Simulation summary

Calculations on HfNiP in P-6m2, hexagonal (-2.4% isotropic strain within the (0001) plane) with r2SCAN meta-GGA yield a strain normal to the (0001) plane of 2.146 %. Calculations on ordered Sr0.5Ca0.5RuSi0.25Ge0.75 in I4mm, tetragonal with r2SCAN meta-GGA yield a volume of 22 Å³/atom. With r2SCAN+SOC, we obtain for ScMnCuPt in F-43m, cubic a density of states within about 0.2 eV of the Fermi level of 0.525 states/eV per atom, a largest spin moment on one atom of 4.106 μB and a largest orbital moment on one atom, in size of 0.041 μB. With r2SCAN meta-GGA, we obtain for Ti2Co3Al in P4/mmm, tetragonal a formation energy of -0.5 eV/atom. Calculations on L10 AuCu (uniaxially strained by -1% along [100]) with HSE06 hybrid DFT yield a volume of 15 Å³/atom. In the lab, unstrained AuCu (P4/mmm) shows a volume of 14.39 Å³/atom (diffraction). With DFT (PBEsol), we obtain for Pt2Zn4AlSi in P-6m2, hexagonal a phonon-limited resistivity at 300 K of 11 μΩ cm. Calculations on LaZn2HgSi in I4mm, tetragonal with optB86b-vdW (remark: doubtful: it includes the strain energy of another functional's geometry) yield a formation energy of -0.4 eV/atom. Calculations on Ti3AlC in Pm-3m (+2.4% biaxial strain in the (001) plane) with HSE06 hybrid DFT yield a volume of 15 Å³/atom. With HSE06+D3(BJ), we obtain for ZrMoS4 in Pmmn, orthorhombic (uniaxially strained by +3.6% along [100]) a volume of 19 Å³/atom. Calculations on ordered LiMg0.5Hg0.5F3 in R3, rhombohedral (uniaxially strained by +3% along [0001]) with DFT (PBEsol) yield a calculated band gap of 3.0 eV. Calculations on PbSc2RuO6 in R3, rhombohedral (+2% isotropic strain within the (0001) plane) with HSE06 hybrid DFT yield a volume of 13 Å³/atom. With r2SCAN+D3(BJ)-ATM, we obtain for Ba2LaRuO6 in P-1, triclinic (under 8 GPa) (remark: not the ground state) a volume of 15 Å³/atom. In experiments on Ba2LaRuO6 (P-1) at ambient pressure, the volume is 15.59 Å³/atom (diffraction). Calculations on TlAuI2 in C2/m (+0.5% uniaxial strain along [001]) with DD-r2SCANH yield a calculated smallest direct gap of 3.538 eV. Calculations on LaNbO4 (lanthanum orthoniobate) in Cmc2_1, orthorhombic with MACE-MPA-0 (machine-learned potential) yield a volume of 14 Å³/atom. In experiments on LaNbO4 (C2/c), the volume is 13.95 Å³/atom (diffraction). Calculations on In2GeBr2I2 in C2/m, monoclinic with SevenNet-l3i5 (machine-learned potential) yield a formation energy of -0.6 eV/atom. Calculations on ordered MgTaI0.5Br3.5 in Cm, monoclinic (at the lattice parameters of Mg2V2IBr7) with r2SCAN+D3(BJ) yield a density of states within about 0.4 eV of the Fermi level of 0.416 states/eV per atom. Calculations on AgHg2BSe4 in Pmn2_1, orthorhombic with HSE06 hybrid DFT yield a calculated band gap of 0.9 eV. Calculations on FeGeO3 (iron metagermanate) in Pmma, orthorhombic (at the lattice parameters of CuGeO3) with DFT-LDA yield a net magnetic moment of 0.8 μB/atom. With HISS, we obtain for MgTaN2 in R-3m, rhombohedral a density of states within about 0.2 eV of the Fermi level of 0.204 states/eV per atom and a mean Fermi velocity of 8.354 10⁵ m/s. With rVV10, we obtain for 1T-NbTe2 in P-3m1 (-1% uniaxial strain along [1-100]) a density of states within about 0.2 eV of the Fermi level of 0.717 states/eV per atom, a mean Fermi velocity of 4.122 10⁵ m/s, an energy relative to the unstrained cell of 0.678 meV/atom and a uniaxial stress, positive in tension of -0.815 GPa. With PET-MAD-S 1.6 (machine-learned potential), we obtain for Fr2NbSeI5 in I4mm (remark: without LO-TO splitting) a highest zone-center phonon frequency of 345 cm-1. With PET-OMAD-S (machine-learned potential), we obtain for BaSrNBr in R3m (remark: without LO-TO splitting) a highest zone-center phonon frequency of 355 cm-1. With optB88-vdW, we obtain for ordered Hf0.5Zr0.5RuSb in P-4m2, tetragonal (uniaxially strained by +1.2% along [110]) a volume of 21 Å³/atom. Calculations on Ga3AlPAs3 in P3m1 with optB88-vdW yield a calculated smallest direct gap of 0.539 eV.